Simulation summary

When Al$_{4}$AgCs$_{3}$O$_{8}$ (space group Cmcm) is calculated with DFT-r2SCAN, the mean atomic volume is 16 Å³ per atom. We ran Boltzmann equation in r2SCAN, with Yb's mass set to 87.6 on YbTa2O6 (space group Pnma) (temperature: 300, mass of: Yb, mass: 87.6) and found that its Tr(κ$_{ph}$)/3 at T = 300 K from the phonon Boltzmann equation at the r2SCAN level, with one atomic species assigned a different mass is 6.40 W m⁻¹ K⁻¹, its maximum directional κ$_{L}$ at 300 K from the r2SCAN phonon Boltzmann transport equation with one element's mass modified is 9.41 W m⁻¹ K⁻¹, its r2SCAN BTE phonon thermal conductivity κ$_{ph}$ in the direction of poorest heat conduction at 300 K, with one element assigned a different mass is 4.87 W m⁻¹ K⁻¹, its κ$_{lat}$ anisotropy ratio (max/min) at 300 K from the r2SCAN phonon BTE with mass substitution on a single element is 1.93, its isotopically pure average lattice thermal conductivity at 300 K (r2SCAN, BTE, one element's mass changed) is 6.41 W m⁻¹ K⁻¹ and its mean phonon Γ/ω at 300 K (r2SCAN BTE, atomic mass of one species altered) is 1.73 %. When NaCuO2 (space group Cmcm) is calculated with r2SCAN+U, the shear modulus G is 31 GPa and the Young's modulus of elasticity is 81 GPa. When ScMg$_{4}$O$_{5}$ (space group R$\bar{3}$m) is calculated with DFT-r2SCAN, the minimum principal-axis plasma energy ħω_p,min is 0.00 eV, the intermediate-to-maximum principal plasma frequency ratio is 1, the solar absorptance of a flat surface is 61 %, the luminous transmittance in daylight (200 nm film) is 1 %, the plasmonic FOM (−Re ε/Im ε) at 555 nm is 0.16 and the power reflection coefficient at 555 nm is 31 %. When ZrHfCaN$_{3}$ (space group P3m1) (wavelength: 555, thickness: 200) is calculated with PBEsol, for the best-conducting or the mean polarisation (remark: above a zero of ε1 at 1.23 eV that is too damped to count), the E$_{pl}$ of the lowest plasmon mode (best-conducting or average polarization) is 1.77 eV. We ran DFT-r2SCAN on Lu$_{3}$As$_{2}$Se (space group Immm) and found that its shear modulus G is 62 GPa and its Young's modulus of elasticity is 151 GPa. We ran DFT-r2SCAN on SnCo$_{2}$Fe$_{5}$ (space group R$\bar{3}$m) and found that its calculated bandgap energy is 0.0 eV. We ran Boltzmann equation in r2SCAN+rVV10 on SnGa$_{2}$CdP$_{4}$ (space group I$\bar{4}$) (temperature: 300) and found that its average lattice thermal conductivity at 300 K (r2SCAN+rVV10) is 26.4 W m⁻¹ K⁻¹, its lattice thermal conductivity along the least conductive direction at 300 K (BTE, r2SCAN) is 24.59 W m⁻¹ K⁻¹, its lattice thermal conductivity anisotropy ratio κ$_{max}$/κ$_{min}$ at 300 K (BTE, r2SCAN) is 1.11, its mean relative phonon linewidth at 300 K (BTE, r2SCAN) is 0.34 % and its fraction of the phonon thermal conductivity carried by interband tunneling at 300 K (r2SCAN BTE) is 0.16 %. When Ti$_{2}$Ni$_{3}$Li$_{4}$O$_{9}$ (space group C2/m) (compare: mixture) is calculated with BEEF-vdW, the formation energy calculated with the BEEF-vdW functional is -1.979 eV atom⁻¹, the Bayesian error estimate for the energy of formation (BEEF-vdW) is 0.249 eV atom⁻¹, the uncertainty in the energy above the competing-phase mixture is 5 meV atom⁻¹ and the share of ensemble functionals that energetically favor it over the mixture of competing phases is 0.00 %. When MnNiZn (space group Cmcm) is calculated with r2SCAN, Reuss's bound at 300 K, the r2SCAN-calculated K$_{Reuss}$ at 300 K is 125.6 GPa. When GaS (space group P2/m) is calculated with DFT-r2SCAN, the mean atomic volume is 23 Å³ per atom. Experimentally, GaS (P63/mmc) has a volume of 21.57 Å³/atom (diffraction). When delafossite CuGaO2 (space group R-3m) (element: Cu) is calculated with r2SCAN, harmonic, the minimum optical phonon frequency at q = 0 (r2SCAN, imaginary given as negative) is 133 cm^-1, the highest Γ-point phonon frequency without LO-TO splitting (r2SCAN) is 726 cm^-1, the lowest r2SCAN vibrational frequency among modes that double the unit cell (negative for an imaginary mode) is 53 cm^-1, the softest unstable phonon frequency calculated with the r2SCAN functional (negative, or 0 if there is none) is 0 cm^-1, the highest phonon frequency calculated with r2SCAN is 767 cm^-1 and the mode-averaged phonon frequency ω$_{avg}$ from the r2SCAN meta-GGA is 350 cm^-1. Experiment gives it a highest zone-centre phonon of 729 cm⁻¹ (rhombohedral delafossite, Raman spectroscopy). When Ni$_{2}$Ge$_{3}$O$_{8}$ (space group C2/m) is calculated with r2SCAN+U, with HSE06's ε∞, the static ε$_{r}$ is 10. We ran AMSET without the carriers' screening of phonons (r2SCAN's bands fitted to HSE06's, with spin-orbit coupling) on MgTe (space group F-43m) (temperature: 600, bands: hse06, carriers: electrons, doping: 19) and found that its Seebeck coefficient calculated with AMSET at 600 K and an electron concentration of 10¹⁹ cm⁻³ is -195 uV/K, its AMSET-calculated power factor (PF) at 600 K, maximised over electron concentration is 6.3 μW/(cm K²), its AMSET power factor at 600 K and optimal electron doping along the most favourable axis is 6.3 μW/(cm K²), its best-to-worst-axis S²σ ratio at 600 K from AMSET, at the electron concentration that maximizes the best-axis S²σ is 1.0 and its ZT at optimal n-type doping (T = 600 K, assumed κ$_{L}$) is 0.20. When InNaGeSe$_{4}$ (space group I$\bar{4}$) is calculated with r2SCAN, static, by perturbation theory, the maximum static SHG coefficient for parallel polarizations is 36.65 pm/V and the static powder d$_{eff}$ is 26.83 pm/V. When LiNiCrP$_{2}$O$_{8}$ (space group Pmn2$_{1}$) is calculated with r2SCAN+U, the formation energy is -2.3 eV atom⁻¹. When MgIn2Cl6 (space group R3) is calculated with r2SCAN+rVV10, the magnetization M is 0.0 μ_B/atom. When Cd$_{2}$MgSrO$_{4}$ (space group Pmn2$_{1}$) is calculated with DFT-r2SCAN, the static ε$_{r}$ is 8. We ran PBEsol, with HSE06's band energies on Be$_{5}$CdSe$_{6}$ (space group Cm) (carriers: holes) and found that its hole mobility μ$_{h}$ along the most favorable axis, calculated with full matrix elements is 240 cm²/Vs, its hole weighted mobility μ$_{w}$ (mobility × DOS mass^(3/2)) is 67 cm²/Vs, its hole momentum relaxation time is 48 fs, its magnitude of the Seebeck coefficient at a hole concentration of 10¹⁸ cm⁻³ in that model is 400 uV/K, its acoustic-phonon share of the inverse hole mobility 1/μ$_{h}$ (nearest 5%) is 5 % and its hole DOS effective mass from the HSE06 band structure is 0.60 m₀. When MgY$_{3}$LiAs$_{4}$ (space group R3m) is calculated with DFT-HSE06, the calculated bandgap energy is 0.2 eV. When β-RuP4 (space group P-1) (temperature: 600, bands: hse06, carriers: holes, doping: 19) is calculated with AMSET without the carriers' screening of phonons (r2SCAN's bands fitted to HSE06's, with spin-orbit coupling), the S (AMSET, p = 10¹⁹ cm⁻³, T = 600 K) is 475 uV/K, the (S²σ)_max for hole doping (AMSET, T = 600 K) is 41.9 μW/(cm K²), the peak thermoelectric power factor (PF) for holes along the most favorable axis calculated with AMSET at 600 K is 80.0 μW/(cm K²), the AMSET p-type PF_best/PF_worst at 600 K and the optimal doping for the best axis is 4.2 and the dimensionless figure of merit at 600 K, optimized over hole concentration, for an assumed phonon thermal conductivity is 1.48. When Sr11GaSb9 (space group Iba2) is calculated with r2SCAN+rVV10, the mean atomic volume is 34 Å³ per atom. When Cd$_{2}$Li (space group P6$_{2}$22) is calculated with DFT-r2SCAN, the magnetization M is 0.0 μ_B/atom. We ran DFT-r2SCAN on BaSO3 (space group R3m) and found that its hydrostatic piezoelectric coefficient d$_{h}$ is 21.8 pC/N, its lowest eigenvalue of the piezoelectric strain tensor d$_{3jk}$ (field along polar axis 3) is -6.7 pC/N, its maximum shear piezoelectric coefficient is 31.8 pC/N and its largest squared coupling factor of the thickness-shear mode is 11.1 %. We ran HSE06+D3 on Sn$_{2}$SbS$_{2}$I$_{3}$ (space group Cmc2$_{1}$) and found that its formation energy is -0.4 eV atom⁻¹. We ran DFT-r2SCAN on ZnPtS2 (space group P42/mmc) and found that its mass density is 7.00 g/cm^3 and its energy relative to competing phases is 97 meV atom⁻¹. When GaSe (space group Pnnm) is calculated with r2SCAN+rVV10, the magnetization M is 0.0 μ_B/atom. When V$_{4}$Ca$_{4}$Na$_{4}$KO$_{16}$F (space group I$\bar{4}$) is calculated with DFT-r2SCAN, the mass density is 3.15 g/cm^3, the energy relative to competing phases is 5 meV atom⁻¹ and the cohesive energy is 5.47 eV atom⁻¹. We ran r2SCAN+rVV10 on the (152) face of Al$_{4}$GaSb$_{5}$ (space group Imm2) and found that its E$_{surf}$ is 0.8 J/m2. We ran DFT-r2SCAN on the (01$\bar{1}$8) face of Be$_{4}$Ti$_{3}$C$_{5}$ (space group R$\bar{3}$m) and found that its E$_{surf}$ is 1.7 J/m2. We ran DFT-r2SCAN on Mg$_{5}$SiAs$_{2}$ (space group R$\bar{3}$m) and found that its mass density is 2.93 g/cm^3, its energy relative to competing phases is 31 meV atom⁻¹ and its cohesive energy is 2.91 eV atom⁻¹. We ran DFT-r2SCAN on Zn(NH2)Cl (space group I4mm) and found that its mean atomic volume is 16 Å³ per atom.